## MgGa2 (#191)
PBEsol results
cell volume per atom: 18 Å3/atom
experiment: MgGa2 (P63/mmc): volume 19.01 Å³/atom (diffraction)

## Ca2InSbO6 (#12), -0.8% biaxial strain in the (100) plane
r2SCAN results
cell volume per atom: 13 Å3/atom

## W2IrCuAl2 (#22)
HSE06 results
cell volume per atom: 15 Å3/atom

## GaAl3P2Bi2 (#160)
N12 results
cell volume per atom: 25 Å3/atom

## AlBP2 (Pmn21), +1.6% uniaxial strain along [001]
LDA results
cell volume per atom: 15 Å3/atom

## Ba2CoAuN (#123), at 3 GPa
r2SCAN results
cell volume per atom: 22 Å3/atom

## SrCaMgAsP (Cmc21)
r2SCAN results
cell volume per atom: 26 Å3/atom

## WTi3CN (Amm2)
SOGGA results
cell volume per atom: 12 Å3/atom

## KNaZnS2 (#15)
HSE06 results
cell volume per atom: 25 Å3/atom

## Al
rSCAN results
cell volume per atom: 16 Å3/atom
experiment: volume 16.60 Å³/atom (diffraction)

## Sr2BeN2 (#139)
revTPSS results
cell volume per atom: 17 Å3/atom

## ordered Sr0.2Ca0.8O (#12), +1.6% biaxial strain in the (001) plane
rigid-ion Morse (force field) results
cell volume per atom: 15 Å3/atom

## MgSc2SiO6 (#148)
r2SCAN results
cell volume per atom: 10 Å3/atom

## Sr2CuO3 (#71), -2% biaxial strain in the (010) plane
r2SCAN results
cell volume per atom: 14 Å3/atom
experiment: unstrained Sr2CuO3 (Immm): volume 14.54 Å³/atom (diffraction)

## Na2ZnSiS2Se2 (#42)
PET-OMAD-S (machine-learned potential) results
cell volume per atom: 24 Å3/atom

## 8H-SiC, +1.5% uniaxial strain along [1-100]
r2SCAN results
cell volume per atom: 10 Å3/atom
experiment: unstrained SiC (8-layer polytype, P63mc): volume 10.34 Å³/atom (diffraction)